tetragonal CuPN2 (I-42d), uniaxial strain ε = +0.75% along [110] / DFT (r2SCAN) / a 4.476 Å / c-axis lattice parameter 7.644 Å / density 5.315 g/cm3 / average nearest-neighbor distance 1.757 Å / smallest first-neighbour distance of phosphorus 1.643 Å / maximum distance from P to its first-shell neighbors 1.645 Å; vs experiment: unstrained CuPN2 (I-42d): a = 4.503, c = 7.616 Å (powder X-ray diffraction)
rhombohedral Mo2Cr3Fe (R-3m), P = 4 GPa / DFT (r2SCAN) / a 4.672 Å / c-axis lattice parameter 11.82 Å / density 8.999 g/cm3 / average nearest-neighbor distance 2.481 Å / smallest first-neighbour distance of chromium 2.336 Å / maximum distance from Cr to its first-shell neighbors 2.388 Å
monoclinic LiNb3O8 (Cm) / DFT (r2SCAN) / a 12.98 Å / cell length b 3.835 Å / c-axis lattice parameter 6.748 Å / density 4.297 g/cm3 / average nearest-neighbor distance 1.876 Å / conventional unit cell angle β 107.8 °
trigonal SiGe4C (P3m1) / DFT (r2SCAN) / a 3.749 Å / c-axis lattice parameter 9.234 Å / density 4.885 g/cm3 / average nearest-neighbor distance 2.208 Å / smallest first-neighbour distance of silicon 2.331 Å / maximum distance from Si to its first-shell neighbors 2.407 Å
monoclinic FrAu2CuS2 (C2/m) / DFT (r2SCAN) / a 9.441 Å / cell length b 6.399 Å / c-axis lattice parameter 5.996 Å / density 6.840 g/cm3 / average nearest-neighbor distance 2.469 Å / conventional unit cell angle β 93.42 °
VRuCoSi3 (R3m), -2% biaxial strain in the (0001) plane / DFT (r2SCAN) / a 3.750 Å / c-axis lattice parameter 20.16 Å / density 5.989 g/cm3 / average nearest-neighbor distance 2.307 Å / smallest first-neighbour distance of silicon 2.251 Å / maximum distance from Si to its first-shell neighbors 2.739 Å
R-phase BiFeO3, -3% (0001) biaxial strain / hybrid DFT (HSE06) / a 5.410 Å / c-axis lattice parameter 14.23 Å / density 8.640 g/cm3 / average nearest-neighbor distance 1.992 Å / maximum distance from O to its first-shell neighbors 2.456 Å / out-of-plane strain ε_⊥ for the (0001) orientation 1.801 %; vs experiment: unstrained BiFeO3 (rhombohedral R3c): a = 5.58, c = 13.874 Å (powder, XRD Rietveld), density 8.33 g/cm³ (powder, X-ray density, XRD Rietveld)
orthorhombic SrMg2Au (Cmcm) / DFT (PBEsol) / a 4.373 Å / cell length b 11.16 Å / c-axis lattice parameter 8.328 Å / density 5.445 g/cm3 / average nearest-neighbor distance 2.909 Å
tetragonal CsAgC2 (P4_2/mmc) / DFT (r2SCAN) / a 5.276 Å / c-axis lattice parameter 8.697 Å / density 3.632 g/cm3 / average nearest-neighbor distance 1.993 Å / mean nearest-neighbour (NN) separation for carbon 1.240 Å; vs experiment: a = 5.247 Å
inverse spinel Fe3O4 / DFT (r2SCAN) / a 8.451 Å / density 5.096 g/cm3 / average nearest-neighbor distance 1.962 Å / smallest first-neighbour distance of oxygen 1.922 Å / maximum distance from O to its first-shell neighbors 2.061 Å; vs experiment: a = 8.396 Å (spinel, coexisting with wustite, quenched from 1000 C), density 5.2 g/cm³ (inverse spinel)
orthorhombic YAg (Cmcm) / DFT (PBEsol) / a 3.681 Å / cell length b 10.88 Å / c-axis lattice parameter 4.735 Å / density 6.892 g/cm3 / average nearest-neighbor distance 2.979 Å
Sn2Ge3Si3 (Amm2) / DFT (r2SCAN) / a 4.108 Å / cell length b 8.195 Å / c-axis lattice parameter 11.67 Å / density 4.559 g/cm3 / average nearest-neighbor distance 2.482 Å / mean interatomic distance between tin and its 4 nearest neighbouring atoms 2.581 Å
hexagonal Zr3Ti3Ge2As (P-62m), +1% (0001) biaxial strain / DFT (r2SCAN) / a 7.112 Å / c-axis lattice parameter 3.722 Å / density 6.493 g/cm3 / average nearest-neighbor distance 2.698 Å / smallest first-neighbour distance of germanium 2.718 Å / maximum distance from Ge to its first-shell neighbors 2.854 Å
orthorhombic ZnV2O6 (Amm2), -1% (001) biaxial strain / DFT (r2SCAN) / a 5.092 Å / cell length b 5.326 Å / c-axis lattice parameter 9.748 Å / density 3.307 g/cm3 / average nearest-neighbor distance 1.744 Å / smallest first-neighbour distance of vanadium 1.572 Å; vs experiment: unstrained ZnV2O6 (C2): density 4350 kg/m³
orthorhombic Sn2GePb5 (Cmm2), +3% (001) biaxial strain / DFT (r2SCAN) / a 9.697 Å / cell length b 9.790 Å / c-axis lattice parameter 6.488 Å / density 7.257 g/cm3 / average nearest-neighbor distance 2.842 Å / smallest first-neighbour distance of germanium 2.748 Å
orthorhombic K2PtS2 (Cmc2_1) / DFT (r2SCAN) / a 3.625 Å / cell length b 11.57 Å / c-axis lattice parameter 11.87 Å / density 4.503 g/cm3 / average nearest-neighbor distance 2.701 Å / smallest first-neighbour distance of potassium 3.140 Å
trigonal ScGaN2 (P3m1) / DFT (r2SCAN) / a 3.373 Å / c-axis lattice parameter 5.266 Å / density 4.568 g/cm3 / average nearest-neighbor distance 1.990 Å / smallest first-neighbour distance of gallium 1.946 Å / maximum distance from Ga to its first-shell neighbors 2.022 Å
orthorhombic YRuO3 (Pnma) / DFT (PBEsol) / a 5.818 Å / cell length b 7.496 Å / c-axis lattice parameter 5.119 Å / density 7.081 g/cm3 / average nearest-neighbor distance 2.069 Å / smallest first-neighbour distance of ruthenium 2.016 Å; vs experiment: a = 5.825, b = 7.554, c = 5.209 Å (300 K, synchrotron X-ray powder refinement, on the paper's own axes)
C49 TiSi2 (Cmcm), -1% biaxial strain in the (100) plane / DFT (r2SCAN) / a 3.549 Å / cell length b 13.38 Å / c-axis lattice parameter 3.529 Å / density 4.124 g/cm3 / average nearest-neighbor distance 2.481 Å / smallest first-neighbour distance of titanium 2.569 Å; vs experiment: TiSi2 (Cmcm): a = 3.55, b = 13.49, c = 3.55 Å (film, X-ray diffraction, on the paper's own axes); unstrained TiSi2 (C49, Cmcm): density 3.9 g/cm³
monoclinic Y3Sc2InN6 (C2/m) / DFT (r2SCAN) / a 10.57 Å / cell length b 4.761 Å / c-axis lattice parameter 6.683 Å / density 5.780 g/cm3 / average nearest-neighbor distance 2.296 Å / conventional unit cell angle β 108.4 °
tetragonal Sr2Se3 (I4_1md) / hybrid DFT (HSE06) / a 5.966 Å / c-axis lattice parameter 15.98 Å / density 4.812 g/cm3 / average nearest-neighbor distance 2.804 Å / smallest first-neighbour distance of selenium 2.383 Å / maximum distance from Se to its first-shell neighbors 3.236 Å
MgZn2Se3 (I-4m2), -1% biaxial strain in the (001) plane / DFT (r2SCAN) / a 4.024 Å / c-axis lattice parameter 17.52 Å / density 4.587 g/cm3 / average nearest-neighbor distance 2.472 Å / smallest first-neighbour distance of magnesium 2.546 Å / maximum distance from Mg to its first-shell neighbors 2.546 Å
LuCu4In (F-43m) / DFT (r2SCAN) / a 7.105 Å / density 10.07 g/cm3 / average nearest-neighbor distance 2.655 Å; vs experiment: a = 7.148 Å (powder XRD)
hexagonal GaTe (P6_3/mmc), uniaxial strain ε = -2.4% along [1-100] / r²SCAN+D3(BJ) / a 4.002 Å / c-axis lattice parameter 17.08 Å / density 5.452 g/cm3 / average nearest-neighbor distance 2.533 Å / smallest first-neighbour distance of tellurium 2.642 Å / maximum distance from Te to its first-shell neighbors 2.659 Å; vs experiment: unstrained GaTe (GaS type, P63/mmc): a = 4.06, c = 16.96 Å; unstrained GaTe (monoclinic, C2/m): density 5.44 g/cm³